DFT-PBEsol run on Ag₂CuC₃N₃S₃ (space group Cm, monoclinic), (001) in-plane biaxial strain of +2.4% finished: lowest optical-branch frequency at the BZ center (negative for an imaginary mode) = 40.18 cm^-1, average high-frequency dielectric constant = 4.073, direction-averaged n(0) = 2.018
DFT-r2SCAN run on BiSbS₂O₂ (space group Cmcm, orthorhombic) (remark: doubtful: the cell and its end members may not have kept one structure) finished: enthalpy of mixing ΔH_mix from the I4/mmm end members BiSO and SbSO = -18.27 meV atom⁻¹
DFT-PBEsol run on LaPtZn2 (space group R3m) finished: ΔHf = -0.61 eV per atom
HLE16 run on PtNa₂I₆ (space group R3̄, rhombohedral), uniaxially strained by +3% along [112̄0], zero transverse strain finished: calculated bandgap energy = 1.01 eV
r2SCAN+SOC run on Al₃PdSr₃Ge₂ (space group P6̄2m, hexagonal), lattice parameters set to Ca₃PdAl₃Ge₂ values (remark: doubtful) finished: mean density of states in a window of roughly ±0.2 eV centred on EF = 0.383 states/eV per atom
DFT-PBEsol run on CuMgBa (space group P4/nmm, tetragonal) finished: mean density of states in a window of roughly ±0.2 eV centred on EF = 0.748 states/eV per atom, Hill-averaged shear modulus GH = 10.88 GPa, E_VRH = 27.42 GPa, elastic modulus C11 = 41.68 GPa, elastic modulus C12 = 17.39 GPa, elastic modulus C13 = 13.96 GPa
r2SCAN+D3(BJ)-ATM run on Zn₃MgTe₄ (space group Pm, monoclinic) finished: static dielectric constant = 9.4
DFT-HSE06 run on GaZn₂NO₂ (space group Cmc2₁, orthorhombic) finished: calculated bandgap energy = 2.64 eV
DFT-r2SCAN run on Be₂PN₃ (space group Cmc2₁, orthorhombic), uniaxially strained by +1.5% along [001] finished: atomic volume = 7.9 A^3/atom
DFT-r2SCAN run on ZnBeSe₂ (space group Pna2₁, orthorhombic), at 3 GPa finished: calculated bandgap energy = 3.34 eV
DFT-r2SCAN run on CaAu2GaGe (space group I4mm), on the lattice of CaRh2GaGe finished: mean density of states in a window of roughly ±0.2 eV centred on EF = 0.381 states/eV per atom, directionally averaged bare plasma frequency = 5.910 eV, unscreened plasma energy in the basal plane = 5.727 eV, Drude plasma energy ħω_p along the c axis = 6.261 eV, bulk resistivity × MFP, directional mean = 12.32 10⁻¹⁶ Ω m², basal-plane ρλ = 12.71 10⁻¹⁶ Ω m²
B3LYP run on Al5P3As2 (space group Cm), at 2 GPa finished: calculated bandgap energy = 2.75 eV
MS0 run on LaK₂RbBr₆ (space group R3, rhombohedral) finished: atomic volume = 42.1 A^3/atom
DFT-HSE06 run on wurtzite SiGe, +3.6% shear deformation between [112̄0] and [0001] finished: calculated lowest direct band-gap energy E_dir = 1.000 eV, energy difference ΔE with respect to the unstrained lattice = 4.399 meV atom⁻¹, shear stress σs = 1.831 GPa
DFT-HSE06 run on alpha-titanium (space group P6₃/mmc, hexagonal) finished: mean density of states in a window of roughly ±0.2 eV centred on EF = 0.564 states/eV per atom, mean Fermi velocity ⟨vF⟩ = 4.224 10⁵ m/s
PBEsol+U run on VCs₃O₂S₂ (space group Imm2, orthorhombic) finished: calculated lowest direct band-gap energy E_dir = 2.474 eV
SCAN+rVV10 run on LaAg₂Si₂ (space group P4/mmm, tetragonal) finished: mean density of states in a window of roughly ±0.2 eV centred on EF = 0.395 states/eV per atom
DFT-PBEsol run on Ga2Al2N3P (space group Cmm2), +1.5% biaxial strain in the (001) plane (remark: without LO-TO splitting) finished: maximum zone-center phonon frequency (no LO-TO splitting) = 588 cm^-1
DFT-PBEsol run on Mg₃Sn₃Se₅Te (space group P3m1, trigonal) finished: orientationally averaged effective hole mass (harmonic average) = 1.045 m0
PET-OMat-S+D3(BJ) (machine-learned potential) run on HgLiCsSe₂ (space group I4̄m2, tetragonal) finished: Hill-averaged shear modulus GH = 13.33 GPa, E_VRH = 33.83 GPa, elastic modulus C11 = 49.51 GPa, elastic modulus C12 = 11.90 GPa, elastic modulus C13 = 16.59 GPa, elastic modulus C33 = 32.83 GPa
MACE-MPA-0 (machine-learned potential) run on Mg₂SrH₆ (space group P4/mmm, tetragonal), at 4 GPa (remark: without LO-TO splitting) finished: maximum zone-center phonon frequency (no LO-TO splitting) = 1947 cm^-1
DFT-r2SCAN run on FeB-type hafnium monosilicide, at 5 GPa finished: first-shell Si bond distance (max.) = 2.848 angstrom, ΔV/V0 = -2.922 %
DFT-HSE06 run on PtRh (space group I4₁/amd, tetragonal) finished: calculated bandgap energy = 0.00 eV
DFT-HSE06 run on hexagonal yttrium disilicide, uniaxially strained by -0.8% along [0001] finished: lowest optical-branch frequency at the BZ center (negative for an imaginary mode) = 129.7 cm^-1
DFT-r2SCAN run on TiGeO4 (space group I41/a), on the lattice of HfGeO4 finished: mean nearest-neighbour distance = 1.846 angstrom, average distance from the Ti site to its 8 nearest neighbors = 2.175 angstrom
DFT-r2SCAN run on In₂Zn₂NiPdZr₂ (space group P4̄m2, tetragonal) finished: mean density of states in a window of roughly ±0.2 eV centred on EF = 0.356 states/eV per atom
SCAN run on SnInCuBa (space group R3m, rhombohedral) (remark: doubtful: it includes the strain energy of another functional's geometry) finished: ΔHf = -0.42 eV per atom
PET-OMat-S (machine-learned potential) run on Al₂CuPS₂ (space group I4̄m2, tetragonal) finished: bulk modulus K = 81 GPa
DFT-HSE06 run on Ta2Mn3Si (space group R-3m) (remark: doubtful) finished: bulk modulus K = 142 GPa
r2SCAN-L run on L12 Ir₃Nb finished: atomic volume = 15.1 A^3/atom; vs lab value: volume 14.72 Å³/atom (diffraction)
DFT-HSE06 run on Cu₂TlCsBrCl₃ (space group P1, triclinic) (remark: doubtful: it relaxed to a cell whose proportions differ from the given one's by over 8%) finished: highest Gamma-point phonon wavenumber of the calculated cell = 387.1 cm^-1, enthalpy of mixing ΔH_mix from the I222 end members CsTlCu₂Cl₄ and CsTlCu₂Br₄ = -0.034 meV atom⁻¹
r2SCAN+D3(BJ) run on MoZrS₄ (space group Pmmn, orthorhombic), uniaxially strained by +1.2% along [100] finished: unit-cell edge length a = 3.379 angstrom, unit cell dimension b = 12.05 angstrom, cell parameter along the c axis = 5.887 angstrom, crystal density = 4.369 g/cc, mean nearest-neighbour distance = 2.451 angstrom, minimum first-shell coordination distance d_min of Mo = 2.431 angstrom